hexagonal Ni$_3$In
functional: PBEsol
formation energy: -0.09 eV per atom
expt.: formation enthalpy = -47.1 kJ/mol, or -0.122 eV per atom (at 298 K)

TiPtCoAl (F$\bar{4}$3m, #216)
functional: HSE06
remark: not the ground state
frequency of the lowest Γ-point optical mode (negative values denote imaginary frequencies): 167.6 cm-1

TiMoAu (P4/nmm, #129)
functional: HSE06
volume: 16.1 Å³ per atom

Li$_2$BaSbP (I4mm, #107)
functional: PET-OMat-S (machine-learned potential)
remark: doubtful: the cell is unstable against strain in DFT
Hill shear modulus: 33.24 GPa
Hill-averaged Young's modulus: 75.64 GPa
elastic modulus C$_{11}$: 84.58 GPa
elastic modulus C$_{12}$: 22.37 GPa
elastic modulus C$_{13}$: -1.01 GPa
elastic modulus C$_{33}$: 103.6 GPa

LiLu$_2$RuO$_6$ (P2$_1$/c, #14), -2.4% uniaxial strain along [010], other dimensions held
functional: HSE06
total magnetic moment per atom: 0.30 μB/atom

La3Y3Bi3Te2Se (Cm), at 2 GPa
functional: r2SCAN
maximum first-shell Te–neighbour separation r$_{max}$: 3.229 Å
(V − V$_0$)/V$_0$: -3.110 %

CaAl$_2$Te$_4$ (I422, #97)
functional: PBEsol+D3(BJ)
average electron effective mass: 0.25 m₀

CuAlSiSe$_4$ (I$\bar{4}$, #82)
functional: LDA
average electron effective mass: 0.21 m₀

La$_4$CuIn$_3$ (Pmm2, #25), -0.5% uniaxial strain along [010]
functional: r2SCAN
volume: 31.0 Å³ per atom

LiMg$_2$GaS$_4$ (I$\bar{4}$2m, #121)
functional: r2SCAN+D4
orientationally averaged effective hole mass (harmonic average): 0.751 m₀

Y2CO (R-3m)
functional: BLYP
remark: doubtful: the average over energy may be far from the value at the Fermi level itself, and can even change the other way
electronic density of states near the Fermi level (within about 0.4 eV): 0.230 states/eV per atom

BiSeBr (P63mc)
functional: r2SCAN+D3(BJ)
remark: without LO-TO splitting
highest Γ-point phonon frequency: 192 cm-1
expt.: BiSeBr (Pnma): highest zone-centre phonon = 180 cm⁻¹ (film, Raman)

Pt$_2$CoAl$_3$ (P4/mmm, #123), -0.75% uniaxial strain along [110]
functional: HSE06
remark: without LO-TO splitting
highest Γ-point phonon frequency: 390 cm-1

In3GaP3As (Cm)
functional: HSE06
calculated E$_g$ (direct): 1.126 eV

Al$_2$Se$_2$S (Cm, #8), on the lattice of Ga2Se2S
functional: RS-DDH
calculated E$_g$ (direct): 3.356 eV

ordered Ba$_{0.25}$Sr$_{0.75}$S (P4/mmm, #123)
functional: SevenNet-l3i5 (machine-learned potential)
elastic modulus C$_{44}$: 18.68 GPa
Poisson's ratio ν$_H$ in the Hill approximation: 0.275
polycrystalline P-wave velocity: 4.559 km/s
transverse elastic wave velocity in the polycrystal: 2.538 km/s
Debye temperature from elastic constants: 272.5 K

LiNbSO$_6$ (R3, #146)
functional: PBEsol
remark: doubtful: two programs disagree under PBEsol; without LO-TO splitting
highest Γ-point phonon frequency: 922 cm-1

1T-PtS$_2$, +3% biaxial strain in the (10-10) plane, other dimensions held
functional: GFN1-xTB (tight binding)
frequency of the lowest Γ-point optical mode (negative values denote imaginary frequencies): 194.2 cm-1

ZrTa$_2$Nb$_3$ (P4/mmm, #123)
functional: optB86b-vdW
calculated electronic band gap: 0.00 eV

Pt$_2$AuHg$_3$ (P4/mmm, #123), at 3 GPa
functional: BEEF-vdW
frequency of the lowest Γ-point optical mode (negative values denote imaginary frequencies): 29.13 cm-1

RbIrSe$_2$ (R$\bar{3}$m, #166)
functional: LDA
formation energy: -0.66 eV per atom

Al$_3$AsSb$_2$ (P$\bar{4}$m2, #115), on the lattice of Ga3AsSb2
functional: optB88-vdW
calculated E$_g$ (direct): 0.835 eV

SrYIr$_4$ (F$\bar{4}$3m, #216)
functional: PET-OMat-S (machine-learned potential)
frequency of the lowest Γ-point optical mode (negative values denote imaginary frequencies): 51.82 cm-1

ScInAl$_2$N$_4$ (P2/m, #10), +2% biaxial strain in the (001) plane, other dimensions held
functional: PBEsol
calculated E$_g$ (direct): 1.880 eV

Cs$_2$SrZn$_2$Se$_3$S (Cm, #8)
functional: HSE06
a-axis lattice constant: 16.38 Å
b-axis lattice constant: 4.260 Å
length of lattice vector c: 8.560 Å
calculated density: 4.470 g/cm³
mean nearest-neighbour (NN) spacing: 2.764 Å
lattice angle β of the conventional cell: 110.4 °

SrAu2Zn2 (I4/mmm)
functional: r2SCAN
volume: 21.3 Å³ per atom

Pt5ZnSe (P4/mmm)
functional: SevenNet-l3i5 (machine-learned potential)
incompressibility: 179 GPa

Ba$_2$AuAs (R$\bar{3}$m, #166)
functional: r2SCAN
calculated electronic band gap: 0.81 eV

Sn$_2$GeSe$_6$ (R$\bar{3}$, #148)
functional: r2SCAN+D3(BJ)
orientationally averaged effective hole mass (harmonic average): 0.402 m₀

Mg$_2$Zn$_2$SnWO$_8$ (C2/m, #12)
functional: r2SCAN
electronic density of states near the Fermi level (within about 0.4 eV): 0.200 states/eV per atom

Zr$_7$TiC$_2$N$_2$ (Imm2, #44)
functional: OFR2
volume: 16.0 Å³ per atom

B$_5$P$_3$Sb$_2$ (R3m, #160)
functional: r2SCAN
volume: 14.2 Å³ per atom